Experiment gives undoped Na2Te3Mo3O16 (C2) a band gap of 2.95 eV. With r2SCAN-L, we obtain for a neutral Li interstitial in Na2Te3Mo3O16 in C2, No. 5 (supercell of 24 atoms) a computed largest energy gap near the Fermi level of 2.051 eV and a computed E_gap (HOMO-LUMO) of 0.360 eV.
Calculations on rhodochrosite (MnCO3) with r2SCAN+rVV10 yield a computed largest energy gap near the Fermi level of 3.380 eV and a computed E_gap (HOMO-LUMO) of 3.380 eV.
Calculations on a neutral At vacancy (site 2 of 4) in CdAt3 in C2 (32-atom cell) with HLE17 yield a computed largest energy gap near the Fermi level of 1.638 eV and a computed E_gap (HOMO-LUMO) of 0.000 eV.
Calculations on natrochalcite-type NaH3Co2Mo2O10 with GW (G₀W₀@r2SCAN) yield a computed largest energy gap near the Fermi level of 3.418 eV and a computed E_gap (HOMO-LUMO) of 3.418 eV.
Calculations on Pb substituting for Sn in MgSnP2O8 in C2/m (1 in 4) with HSE06 hybrid DFT yield a computed largest energy gap near the Fermi level of 3.454 eV and a computed E_gap (HOMO-LUMO) of 3.454 eV.
With DFT (PBEsol), we obtain for the neutral Rb vacancy in RbGeF2Cl in P21/m, No. 11 (supercell of 40 atoms) a computed largest energy gap near the Fermi level of 3.297 eV and a computed E_gap (HOMO-LUMO) of 0.000 eV.
With HSE06 hybrid DFT, we obtain for substitutional vanadium on the Ti site in Cr2TiO4 in C2/c, No. 15 (1/4 substitution) a computed largest energy gap near the Fermi level of 2.668 eV, a computed E_gap (HOMO-LUMO) of 2.668 eV, a net μ_spin per cell of 1 Bohr magnetons and a maximum atom-resolved spin moment of 3.161 Bohr magnetons.
As measured, undoped Si3N4 (P31c) has an optical gap of 5.6 eV (powder, diffuse reflectance edge). Calculations on Zn substituting for Si (site 1 of 2) in alpha-Si3N4 in P31c (1 in 12) with HISS yield a computed largest energy gap near the Fermi level of 4.687 eV, a computed E_gap (HOMO-LUMO) of 1.270 eV, a net μ_spin per cell of 2 Bohr magnetons and a maximum atom-resolved spin moment of 0.589 Bohr magnetons.
Calculations on substitutional B on the Al site in pseudobrookite-type Al2TiO5 (1/12 substitution) with HSE06 hybrid DFT yield a computed largest energy gap near the Fermi level of 4.749 eV and a computed E_gap (HOMO-LUMO) of 4.749 eV.
Calculations on N substituting for O (3-fold site) in CoSO4 in Pnma (1 in 32) with HSE06 hybrid DFT (remark: not the ground state; doubtful) yield a computed largest energy gap near the Fermi level of 2.102 eV.
With DD-PBE0, we obtain for a neutral Mg antisite on the Zn site (site 5 of 6) in MgZn6O7 in R3m, No. 160 (supercell of 42 atoms) a computed largest energy gap near the Fermi level of 3.295 eV and a computed E_gap (HOMO-LUMO) of 3.295 eV.
Calculations on substitutional Zr on the Nb site in orthorhombic perovskite KNbO3 (1/8 substitution) with HSE06 hybrid DFT yield a computed largest energy gap near the Fermi level of 3.275 eV, a computed E_gap (HOMO-LUMO) of 0.000 eV and a maximum atom-resolved spin moment of 0.077 Bohr magnetons.